Simulation summary

- Ga$_{7}$P$_{3}$As$_{2}$Sb$_{2}$ (R3m): HISS calculated band gap 0.69 eV
- YSc$_{2}$In$_{3}$Se$_{6}$ (C2/m): HSE06 calculated band gap 0.81 eV
- Sn$_{2}$Cd$_{2}$SSe$_{3}$ (R3m): HSEsol calculated band gap 0.18 eV
- In$_{6}$Sb$_{3}$Te$_{2}$Se (C2/m): HSE06 calculated band gap 0.00 eV
- RbAg3Te2 (P-3m1): DD-RSH-CAM calculated band gap 3.11 eV
- RhNi$_{2}$Mg$_{3}$ (P4/mmm): LDA calculated band gap 0.00 eV
- CaHg$_{4}$S$_{3}$Te$_{2}$ (R3m): HSE06 calculated band gap 0.00 eV
- Ga$_{3}$PAs$_{2}$ (P3m1): HISS+SOC calculated band gap 1.97 eV
- CoCu2Pd2 (P3m1), at 16 GPa: r2SCAN+rVV10 calculated band gap 0.00 eV
- Ti$_{2}$GaSb$_{3}$ (P$\bar{4}$m2), at the lattice parameters of Zr$_{2}$GaSb$_{3}$: AM05 calculated band gap 0.00 eV
- TiSnPtS$_{6}$ (R3), under 2 GPa pressure: LDA calculated band gap 0.00 eV
- NbFe$_{4}$ (I4/mmm): HISS (remark: doubtful: it relaxed to a cell whose proportions differ from the given one's by over 8%) calculated band gap 0.00 eV
- In$_{3}$AlPSb$_{3}$ (R3m): HSE06 calculated band gap 0.00 eV
- La4Zn4As3P (Imm2): r2SCAN calculated band gap 0.00 eV
- In$_{2}$Ga$_{2}$S$_{3}$Se (Cm), +3% (100) biaxial strain: r2SCAN calculated band gap 0.78 eV
- GaAl$_{5}$SbAs$_{5}$ (P3m1), (0001) in-plane biaxial strain of -4.5%, no out-of-plane cell relaxation: HSE06 calculated band gap 0.70 eV
- indium monosulfide (I4/mmm): GAM (remark: doubtful: the gap is so narrow that the bands may be crossed or inverted) calculated band gap 0.13 eV [expt.: InS (Pnnm): band gap 1.9 eV (single crystal, 300 K, optical measurements)]
- V$_{7}$Cr (I4/mmm), +3% (001) biaxial strain: HSE06 calculated band gap 0.00 eV
- Cs$_{3}$Au$_{2}$Br (Immm), under 4 GPa pressure: r2SCANh calculated band gap 2.24 eV
- CuO (P42/mmc), -2.4% uniaxial strain along [100]: HSE06 calculated band gap 0.00 eV
- HfZrSnS$_{6}$ (Cm), (001) in-plane biaxial strain of +2%, no out-of-plane cell relaxation: CAM-B3LYP calculated band gap 4.36 eV
- Gd$_{6}$TeO$_{12}$ (R$\bar{3}$): HSE06 calculated band gap 4.41 eV
- wolframite-type magnesium molybdate (P2/c), (001) in-plane biaxial strain of -3.6%, no out-of-plane cell relaxation: HSE06 calculated band gap 3.98 eV [expt.: MgMoO4 (C2/m): optical gap 4.97 eV (the energy at which the edge's Urbach tails converge, from 100 to 500 K, by optical absorption, on a single crystal)]
- orthorhombic platinum monogermanide, +3% (001) biaxial strain: HSE12s calculated band gap 0.00 eV [expt.: unstrained PtGe (B31, Pnma): band gap 0 eV (a metal, no gap)]